First-principles data

At the r²SCAN level, Sr₂HfO₄ in Pbam shows a theoretical density of 6.677 g/cc, a mean NN distance of 2.209 angstrom, an a of 6.047 angstrom, a unit-cell edge length b of 10.25 angstrom, a c-axis lattice parameter of 3.352 angstrom and an average distance from the O site to the atoms in its nearest-neighbour shell of 2.129 angstrom. At the r²SCAN level, Ti₂Cd in I4/mmm shows a theoretical density of 6.344 g/cc, a mean NN distance of 2.821 angstrom, an a of 2.840 angstrom, a c-axis lattice parameter of 13.51 angstrom and an average nearest-neighbor distance at the 8-coordinate Cd site of 2.982 angstrom. In experiments on Ti2Cd (I4/mmm), a = 2.865, c = 13.42 Å (MoSi2 type). At the r²SCAN level, HfTiOS in P6₃mc shows a theoretical density of 8.671 g/cc, a mean NN distance of 2.298 angstrom, an a of 3.127 angstrom, a c-axis lattice parameter of 12.41 angstrom and an average nearest-neighbor distance at the 6-coordinate O site of 2.275 angstrom. According to r²SCAN, In₂AlGaN₃Sb in Pm has a theoretical density of 6.025 g/cc, a mean NN distance of 2.062 angstrom, an a of 5.922 angstrom, a unit-cell edge length b of 3.556 angstrom, a c-axis lattice parameter of 6.415 angstrom and a cell angle beta (conventional cell) of 90.08 deg. According to r²SCAN, Mg₆LaZr in P4/mmm has a theoretical density of 3.241 g/cc, a mean NN distance of 3.107 angstrom, an a of 5.170 angstrom, a c-axis lattice parameter of 7.205 angstrom and an average nearest-neighbor distance at the 8-coordinate Zr site of 3.060 angstrom. According to r²SCAN, Ga₄Al₃N₅AsP in Cm has a theoretical density of 4.729 g/cc, a mean NN distance of 1.979 angstrom, an a of 24.78 angstrom, a unit-cell edge length b of 3.346 angstrom, a c-axis lattice parameter of 4.615 angstrom and a cell angle beta (conventional cell) of 100.4 deg. According to r²SCAN, Na₂HgCl₂Br₂ in C2 has a theoretical density of 3.957 g/cc, a mean NN distance of 2.645 angstrom, an a of 7.806 angstrom, a unit-cell edge length b of 13.66 angstrom, a c-axis lattice parameter of 4.130 angstrom and a cell angle beta (conventional cell) of 114.5 deg. According to r²SCAN, LaAgPt₂Tl₂ in Cccm has a theoretical density of 13.00 g/cc, a mean NN distance of 2.897 angstrom, an a of 5.931 angstrom, a unit-cell edge length b of 9.996 angstrom, a c-axis lattice parameter of 9.013 angstrom and an average nearest-neighbor distance at the 6-coordinate Tl site of 2.816 angstrom. At the HSE level, Li₂AuCl in Fm3̄m shows a theoretical density of 5.532 g/cc, a mean NN distance of 2.885 angstrom, an a of 6.662 angstrom and an average nearest-neighbor distance at the 8-coordinate Li site of 2.885 angstrom. According to r²SCAN, IrCuSn₄ in P4/mmm has a theoretical density of 9.335 g/cc, a mean NN distance of 2.764 angstrom, an a of 4.551 angstrom, a c-axis lattice parameter of 6.274 angstrom and an average nearest-neighbor distance at the 8-coordinate Cu site of 2.763 angstrom. At the r²SCAN level, Mg₂Zn₃Se₅ in R3m shows a theoretical density of 4.407 g/cc, a mean NN distance of 2.480 angstrom, an a of 4.078 angstrom, a c-axis lattice parameter of 50.20 angstrom and an average nearest-neighbor distance at the 4-coordinate Mg site of 2.543 angstrom. According to GGA-PBEsol, CsCl-type InLa in Pm3̄m has a theoretical density of 7.131 g/cc, a mean NN distance of 3.373 angstrom, an a of 3.895 angstrom and an average nearest-neighbor distance at the 8-coordinate In site of 3.373 angstrom. In the lab, it shows a = 3.985 Å (CsCl type, 298 K). At the rVV10 level, AlSiS₃ in C2/m shows a theoretical density of 2.389 g/cc, a mean NN distance of 2.230 angstrom, an a of 13.23 angstrom, a unit-cell edge length b of 3.440 angstrom, a c-axis lattice parameter of 9.307 angstrom and a cell angle beta (conventional cell) of 97.14 deg. At the r²SCAN level, RuSi2 in Fm-3m shows a theoretical density of 5.843 g/cc, a mean NN distance of 2.439 angstrom, an a of 5.633 angstrom and an average nearest-neighbor distance at the 8-coordinate Ru site of 2.439 angstrom. According to GGA-PBEsol, HgHfF₆ in R3̄ has a theoretical density of 5.537 g/cc and a mean NN distance of 2.036 angstrom. According to r²SCAN, AuLaO2 in P63/mmc has a theoretical density of 9.550 g/cc, a mean NN distance of 2.483 angstrom, an a of 3.739 angstrom, a c-axis lattice parameter of 10.57 angstrom and an average nearest-neighbor distance at the 6-coordinate Au site of 2.644 angstrom. At the r²SCAN level, YZn₂Al₂ in I4/mmm shows a theoretical density of 5.009 g/cc, a mean NN distance of 2.595 angstrom, an a of 4.079 angstrom, a c-axis lattice parameter of 10.91 angstrom and an average nearest-neighbor distance at the 16-coordinate Y site of 3.262 angstrom. At the r²SCAN level, ScW₂B₄ in Immm shows a theoretical density of 10.83 g/cc, a mean NN distance of 2.056 angstrom, an a of 3.110 angstrom, a unit-cell edge length b of 3.269 angstrom, a c-axis lattice parameter of 13.75 angstrom and an average nearest-neighbor distance at the 7-coordinate W site of 2.363 angstrom. According to r²SCAN, YZnNiSn₂ in I4̄m2 has a theoretical density of 7.286 g/cc, a mean NN distance of 2.720 angstrom, an a of 4.251 angstrom, a c-axis lattice parameter of 11.36 angstrom and an average nearest-neighbor distance at the 5-coordinate Sn site of 2.614 angstrom. At the r²SCAN level, Sc2SbAs in R-3m shows a theoretical density of 5.185 g/cc, a mean NN distance of 2.804 angstrom, an a of 3.997 angstrom, a c-axis lattice parameter of 19.90 angstrom and an average nearest-neighbor distance at the 6-coordinate Sb site of 2.924 angstrom. At the r²SCAN level, L12 TaRh₃ in Pm3̄m (-1.2% uniaxial strain along [110]) shows a theoretical density of 14.18 g/cc, a mean NN distance of 2.699 angstrom, a shortest bond length from Rh to its first coordination sphere of 2.699 angstrom, a maximum first-shell bond length around rhodium of 2.735 angstrom and an average transverse strain of 0.292 %. At the r²SCAN level, CsAcSeS in P2/m shows a theoretical density of 5.250 g/cc, a mean NN distance of 3.198 angstrom, an a of 7.888 angstrom, a unit-cell edge length b of 4.553 angstrom, a c-axis lattice parameter of 8.703 angstrom and a cell angle beta (conventional cell) of 107.6 deg. At the r²SCAN level, B33 ZrPd shows a theoretical density of 8.626 g/cc, a mean NN distance of 2.797 angstrom, an a of 3.370 angstrom, a unit-cell edge length b of 10.42 angstrom, a c-axis lattice parameter of 4.334 angstrom and an average nearest-neighbor distance at the 11-coordinate Pd site of 2.937 angstrom. At the r²SCAN level, Mo₄Pt in R3̄m shows a theoretical density of 12.31 g/cc, a mean NN distance of 2.597 angstrom, an a of 4.469 angstrom, a c-axis lattice parameter of 13.54 angstrom and an average nearest-neighbor distance at the 14-coordinate Mo site of 2.912 angstrom. At the r²SCAN level, half-Heusler LuNiSb in F4̄3m shows a theoretical density of 9.789 g/cc, a mean NN distance of 2.695 angstrom, an a of 6.224 angstrom and a mean Lu–neighbor distance (4 nearest neighbors) of 2.695 angstrom. As measured, it has a = 6.226 Å (295 K, powder X-ray diffraction). At the r²SCAN level, LaYPd₂Ga₂ in P3̄m1 shows a theoretical density of 7.509 g/cc, a mean NN distance of 2.788 angstrom, an a of 4.490 angstrom, a c-axis lattice parameter of 7.347 angstrom and an average nearest-neighbor distance at the 12-coordinate Y site of 3.056 angstrom. At the rVV10 level, SrClI in C2/m shows a theoretical density of 3.805 g/cc, a mean NN distance of 3.045 angstrom and a mean Cl–neighbor distance (3 nearest neighbors) of 2.895 angstrom. Experimentally, SrClI (phase not stated) has a density of 4.1 g/cm³ (Eu2+-doped). At the r²SCAN level, Pt₃Rh in Pm3̄m shows a theoretical density of 19.18 g/cc, a mean NN distance of 2.762 angstrom, an a of 3.906 angstrom and an average nearest-neighbor distance at the 12-coordinate Rh site of 2.762 angstrom. At the r²SCAN level, AcKSe₂ in R3̄m shows a theoretical density of 5.076 g/cc, a mean NN distance of 3.200 angstrom, an a of 4.576 angstrom, a c-axis lattice parameter of 22.95 angstrom and an average nearest-neighbor distance at the 6-coordinate K site of 3.401 angstrom. At the r²SCAN level, Mg₃YCu₄ in P4/mmm shows a theoretical density of 5.118 g/cc, a mean NN distance of 2.756 angstrom, an a of 4.568 angstrom, a c-axis lattice parameter of 6.468 angstrom and an average nearest-neighbor distance at the 14-coordinate Cu site of 2.986 angstrom. At the GGA-PBEsol level, SrInGa in P3m1 shows a theoretical density of 5.503 g/cc, a mean NN distance of 2.926 angstrom, an a of 4.649 angstrom, a c-axis lattice parameter of 4.389 angstrom and an average nearest-neighbor distance at the 12-coordinate Sr site of 3.467 angstrom. At the r²SCAN level, HgMn₃S₂Te₂ in R3m (remark: not the ground state) shows a theoretical density of 5.135 g/cc, a mean NN distance of 2.560 angstrom, an a of 4.279 angstrom and an average nearest-neighbor distance at the 4-coordinate Mn site of 2.580 angstrom.